Computed values

When Cu1 Ga1 Hg2 S1 Te3 (space group P1, No. 1) is calculated with DFT (LDA), the energy of mixing from CuHg2GaTe4 and CuHg2GaS4 in the I-4 structure is 17.40 meV/atom.

When Ba1 Co2 N2 Pd2 Sr3 (space group Fmmm, No. 69) ((010) in-plane biaxial strain of +0.5%) is calculated with DFT (r2SCAN), the volume is 21.0 Å³ per atom.

We ran DFT (r2SCAN) on ordered Zr₂Sn₀.₇₅Ge₀.₂₅ (space group P422, No. 89) and found that its volume is 22.2 Å³ per atom.

We ran DFT (LDA) on Al2 Mg1 O6 Sn1 (space group R3, No. 146) ((0001) in-plane biaxial strain of +0.5%) and found that its calculated smallest direct gap is 3.372 eV.

We ran hybrid DFT (HSE06) on chalcopyrite CuGaSe₂ (P = 1 GPa) and found that its calculated smallest direct gap is 1.425 eV. As measured, CuGaSe2 (I-42d) at ambient pressure has a band gap of 1.7 eV (experimental value quoted from Samanta).

When Au1 Cu1 Sn1 (space group I4/mmm, No. 139) ((001) in-plane biaxial strain of +1.5%) is calculated with DFT (LDA) (remark: doubtful), the energy relative to the unstrained cell is 2.379 meV/atom.

We ran vdW-DF2 on Ga3 La1 Ni1 (space group I4mm, No. 107) and found that its volume is 21.3 Å³ per atom.

When Hf1 O3 Sr1 (space group Cmcm, No. 63) ((001) in-plane biaxial strain of -1%) is calculated with DFT (r2SCAN), the energy relative to the unstrained cell is 2.552 meV/atom and the mean in-plane stress, positive in tension is -3.013 GPa.

When Al4 In1 N3 P2 (space group R3m, No. 160) is calculated with PET-OMat-S (machine-learned potential), the lowest optical phonon at the zone centre (negative if imaginary) is 59.78 cm⁻¹.

We ran rVV10 on Sc2S2BrI (space group Pmm2) and found that its bulk modulus is 28 GPa.

We ran rVV10 on Al1 Ga2 In1 Se3 Te1 (space group Cm, No. 8) ((100) in-plane biaxial strain of +1.6%) (remark: without LO-TO splitting) and found that its highest zone-center phonon frequency is 344 cm⁻¹.

When Ca2 Cr1 Mo1 O8 (space group I4̄m2, No. 119) is calculated with rMS-RPBEl, the mean electron effective mass is 2.36 electron masses.

We ran SCAN+rVV10 on Au1 Cu1 Ga2 Se4 (space group I4̄, No. 82) and found that its calculated band gap is 0.00 eV.

We ran hybrid DFT (HSE06) on Cu2 P2 Pb1 Sr1 (space group P3̄m1, No. 164) (cell parameters taken from SrPbCu₂As₂) (remark: doubtful) and found that its calculated smallest direct gap is 1.015 eV.

When Al2 Ga1 N1 P2 (space group P3m1, No. 156) is calculated with mBJ, the calculated smallest direct gap is 0.944 eV.

When Ba4 Ge1 S5 (space group I4, No. 79) (P = 2 GPa) is calculated with MACE-MPA-0 (machine-learned potential), the volume is 30.4 Å³ per atom.

When La2Zn2AsSbO2 (space group P4mm) (+0.8% biaxial strain in the (001) plane) is calculated with r²SCANh, the calculated band gap is 1.00 eV.

When Mg1 S2 Se4 Zn5 (space group Cm, No. 8) is calculated with optB86b-vdW, the calculated band gap is 1.52 eV.

When BaTiP2S8 (space group P-3) is calculated with hybrid DFT (HSE06), the calculated band gap is 1.59 eV.

When Cl1 Cs2 O6 Sc1 (space group Fm3̄m, No. 225) is calculated with optB88-vdW, the formation energy is -0.98 eV per atom.

We ran PET-OMat-S (machine-learned potential) on Sc2ZrGaC (space group P4/mmm) and found that its bulk modulus is 111 GPa.

We ran MACE-MPA-0 (machine-learned potential) on epsilon-Ti₂N ((110) in-plane biaxial strain of -2%) and found that its energy relative to the unstrained cell is 14.49 meV/atom and its mean in-plane stress, positive in tension is -9.781 GPa.

We ran DFT (r2SCAN) on Cd2 Ge1 N4 Si1 (space group I4̄, No. 82) and found that its lowest optical phonon at the zone centre (negative if imaginary) is 122.6 cm⁻¹, its mean electronic relative permittivity is 5.683, its long-wavelength refractive index (mean over directions) is 2.384 and its birefringence (extraordinary less ordinary index) is -0.048.

When Rh5 Sn1 (space group Cmmm, No. 65) is calculated with hybrid DFT (HSE06) (remark: without LO-TO splitting), the highest zone-center phonon frequency is 232 cm⁻¹.